Simulation summary

MgCd3S2Se2 (Amm2) by DFT (PBEsol) -> cell length a 4.186 angstrom, b-axis lattice constant 8.352 angstrom, c lattice constant 11.78 angstrom, density 4.705 g/cm3, average nearest-neighbor distance 2.522 angstrom, d_min(Se–first shell) 2.570 angstrom
BaSeS (Cc) by DFT (r2SCAN) -> G_VRH 13.18 GPa, aggregate Young's modulus Y (VRH) 35.13 GPa
hexagonal BN (#187), +3% biaxial strain in the (0001) plane by vdW-DF (remark: without LO-TO splitting) -> highest Γ-point phonon frequency 1198 1/cm [experiment: unstrained BN (hexagonal, AA' stacking, P63/mmc): highest zone-centre phonon 1366 cm⁻¹ (Raman spectroscopy)]
orthorhombic FePtAuNi (#47) by SevenNet-0 (machine-learned potential) (remark: not the ground state) -> ΔHf -0.02 eV per atom